## orthorhombic InSbS$_3$ (Cmc2$_1$, no. 36), under uniaxial strain of -1.2% in the [010] direction
TASK results
calculated band gap: 1.25 eV

## trigonal PdNa$_2$C$_2$ (P$\bar{3}$m1, no. 164), under uniaxial strain of -1.2% in the [0001] direction
GLLB-SC results
calculated band gap: 2.36 eV
observed: unstrained PdNa2C2 (P-3m1): smallest direct gap 2.09 eV (powder, diffuse reflectance)

## orthorhombic Pb$_3$Sn$_2$Si$_3$ (Amm2, no. 38)
r2SCAN+SOC results
volume: 31.0 Å³ per atom

## HfSeTe (P3m1), at 1.5 GPa
sX-LDA results
calculated band gap: 0.00 eV

## rhombohedral MnPt (R$\bar{3}$m, no. 166)
r2SCAN results
remark: not the ground state; doubtful
density: 15.87 g/cm³
mean distance to the nearest neighbour: 2.500 Å
lattice constant a: 2.653 Å
lattice constant c: 25.76 Å
mean distance from the Pt site to its 12 nearest neighbours: 2.717 Å

## hexagonal Rh$_3$ScB$_2$ (P6/mmm, no. 191)
WC results
density of states within about 0.2 eV of the Fermi level: 0.461 states/eV per atom

## triclinic GePbSi$_3$C$_4$Sn (P1, no. 1)
PBEsol results
mean electron mass: 0.35 electron masses

## trigonal ScGa$_4$YN$_6$ (P3m1, no. 156), keeping the YGa$_4$AlN$_6$ lattice
PBEsol results
remark: without LO-TO splitting
top optical phonon: 774 cm⁻¹

## monoclinic VLi$_3$O$_4$ (C2/m, no. 12)
LDA results
energy of formation: -2.47 eV per atom

## Ga5P2As2Sb (R3m), -0.5% biaxial strain in the (10-10) plane
PBEsol results
calculated band gap: 0.00 eV

## Cd2AlPN4 (Pmn21)
LDA results
mean electron mass: 0.29 electron masses

## monoclinic Sr$_4$GeTeI$_2$ (P2/m, no. 10), under uniaxial strain of +3% in the [100] direction
r2SCAN-L results
energy relative to the unstrained cell: 4.002 meV/atom
uniaxial stress, positive in tension: 1.162 GPa

## tetragonal Al$_2$LiNaSe$_4$ (I$\bar{4}$, no. 82)
HSE06 results
calculated band gap: 3.92 eV

## cubic Ni$_4$RuTa (F$\bar{4}$3m, no. 216)
HISS results
remark: doubtful: the run may have ended in a false, metastable or unconverged electronic or spin state
lowest optical phonon at the zone centre (negative if imaginary): -194.4 cm⁻¹

## monoclinic SnHgLi$_2$SSe$_3$ (Cm, no. 8)
PBEsol results
remark: doubtful
mean distance to the nearest neighbour: 2.460 Å

## In₄GaAlN₆ (P3m1, trigonal)
PET-OMAD-S+D3(BJ) (machine-learned potential) results
energy of formation: -0.34 eV per atom

## cubic Pt$_3$V (Pm$\bar{3}$m, no. 221), +3% [001] uniaxial strain, lateral dimensions fixed
HISS results
calculated band gap: 0.00 eV

## orthorhombic Y$_2$SSe$_2$ (Immm, no. 71)
WC results
calculated band gap: 0.89 eV

## monoclinic BiLaRb$_2$Te$_4$ (P2/m, no. 10)
PBEsol results
volume: 38.8 Å³ per atom

## Sn7C (Pm)
r2SCAN results
volume: 29.6 Å³ per atom

## BaCaS2 (R-3m), +1.6% biaxial strain in the (0001) plane, other dimensions held
WC results
energy relative to the unstrained cell: 5.043 meV/atom
mean in-plane stress, positive in tension: 1.793 GPa

## triclinic TaLa$_2$NaS$_4$O$_2$ (P1, no. 1)
PBEsol results
mean electronic relative permittivity: 6.719
long-wavelength refractive index (mean over directions): 2.592

## orthorhombic AlAsO$_4$ (Cmcm, no. 63)
PBEsol results
remark: without LO-TO splitting
top optical phonon: 916 cm⁻¹

## monoclinic Zn$_2$TeSe (Cm, no. 8)
HSE06 results
calculated band gap: 1.93 eV
observed: ZnSe0.5Te0.5 (alloy, F-43m): band gap 2.12 eV